First-principles data

Formula & Symmetry & System & Method & Remark & Result & lab value \\
\hline
Ga$_2$PAs & P3m1, trigonal & - & PET-OMat-S+D3(BJ) (machine-learned potential) & - & volume 21.5 Å³/atom & - \\
HfPtSe$_4$ & P2/m, monoclinic & pressure: 8 GPa & PBE+D3(BJ) & - & volume 19.5 Å³/atom & - \\
ScBN$_2$ & R3m, rhombohedral & - & GW (G0W0@PBE) & - & calculated smallest direct gap 3.664 eV & - \\
CdHgCu$_2$S$_4$ & P3m1, trigonal & - & PET-OMat-S (machine-learned potential) & - & formation energy -0.21 eV/atom & - \\
TiSnSe4 & Imma & - & PET-MAD-S 1.6 (machine-learned potential) & - & volume 24.9 Å³/atom & - \\
3R-CuRhO$_2$ & - & +0.75% shear, axes [0001] and [1$\bar{1}$00] & GGA-PBEsol & - & calculated smallest direct gap 0.989 eV & - \\
cubic LaAlO3 & Pm-3m & +2% uniaxial strain along [001] & WC & - & volume 10.9 Å³/atom & unstrained LaAlO3 (Pm-3m): volume 11.08 Å³/atom (diffraction) \\
BiSe & P63/mmc & - & PBE+D3(BJ) & - & formation energy -0.18 eV/atom & BiSe (P-3m1): formation enthalpy -46.1 kJ/mol (298.15 K) \\
NbCl$_5$ & I4/m, tetragonal & - & PBE+D3(BJ) & - & calculated smallest direct gap 1.762 eV & NbCl5 (C2/m): band gap 2.7 eV \\
GeSiO$_4$ & P$\bar{4}$2$_1$m, tetragonal & - & GGA-PBEsol & - & static dielectric constant 12.4 & - \\
In4Se3S & P3m1 & P3m1 order with 0% unlike pairs & LDA & doubtful: it includes the strain energy of another functional's geometry & energy relative to the P3m1 order with 17% unlike pairs -0.360 meV/atom & - \\
Ba3Zr2S4Te3 & I4mm & - & GGA-PBE & - & density of states within about 0.4 eV of the Fermi level 0.169 states/eV per atom & - \\
AuSn8Sb & C222 & at 4 GPa & r²SCAN & - & longest distance from Sb to its first shell of neighbours 3.139 Å; change in volume -6.426 % & - \\
CdMnSe$_2$ & Pm, monoclinic & ε$_{biax}$ = +3% in the (100) plane & LDA & - & largest spin moment on one atom 4.531 μB; energy relative to the unstrained cell 12.30 meV/atom; mean in-plane stress, positive in tension 2.612 GPa & - \\
TlPbCl$_2$Br & Pmma, orthorhombic & - & GGA-PBEsol & - & longest distance from Cl to its first shell of neighbours 3.330 Å & - \\
Pt2Se3Te & P-3m1 & - & PBE+D3(BJ) & - & volume 20.8 Å³/atom & - \\
K$_5$MnO$_4$ & Pmn2$_1$, orthorhombic & - & PBE+U & - & largest spin moment on one atom 3.790 μB & - \\
HgCuSTe & P-4m2 & - & GGA-PBE & - & elastic constant C33 76.46 GPa; elastic constant C44 10.53 GPa; Poisson's ratio (Hill average) 0.401; longitudinal speed of sound in a polycrystal 3.127 km/s; transverse speed of sound in a polycrystal 1.270 km/s; elastic Debye temperature 144.8 K & - \\
ScInO$_3$ & R3c, rhombohedral & - & WC & - & hole mass (harmonic mean over directions) 1.745 m_e & - \\
Ta2SiGe & Pmmm & - & r²SCAN & - & volume 16.2 Å³/atom & - \\
Li2ZnSnS4 & I-42m & - & GGA-PBE & - & energy relative to the I-4 structure 10.27 meV/atom & - \\
scheelite-type LuVO$_4$ & - & - & r²SCAN & - & calculated smallest direct gap 2.859 eV & LuVO4 (I41/amd): band gap 3.8 eV (single crystal) \\
Mg4NSbCl2 & I-4m2 & - & SevenNet-0 (machine-learned potential) & - & formation energy -0.83 eV/atom & - \\
GeSe & - & freestanding sheet & GGA-PBE & - & electron affinity 3.39 eV & - \\
Cd$_2$SeS & P$\bar{4}$m2, tetragonal & under biaxial strain of +1.5% in the (001) plane, other dimensions fixed & GGA-PBEsol & - & lowest optical phonon at the zone centre (negative if imaginary) 49.20 cm⁻¹ & - \\
GeSi3O8 & P-4m2 & at 3 GPa & HSE06@PBE & - & calculated smallest direct gap 6.742 eV & - \\
Ag$_3$Pt & Pm$\bar{3}$m, cubic & ε$_{biax}$ = +2.25% in the (001) plane & GGA-PBE & doubtful & density of states within about 0.2 eV of the Fermi level 0.271 states/eV per atom & - \\
RbCuTiN$_2$ & P$\bar{4}$m2, tetragonal & uniaxial strain ∥ [001]: +1.5% & GGA-PBEsol & doubtful & mean transverse strain -0.125 % & - \\
CuTaS$_3$ & Pnma, orthorhombic & under biaxial strain of +2% in the (001) plane, other dimensions fixed & GGA-PBEsol & - & mean electron effective mass 1.04 m_e & - \\
ZrTaSi$_2$ & P4/mmm, tetragonal & - & PET-OMat-S (machine-learned potential) & - & bulk modulus 135 GPa & - \\
LaSnRuTiO6 & F-43m & - & r²SCAN & - & net magnetic moment 0.10 μB/atom & - \\
In$_3$BAs$_4$ & Pm, monoclinic & uniaxial strain ∥ [010]: +3% & GGA-PBE & - & volume 25.5 Å³/atom & - \\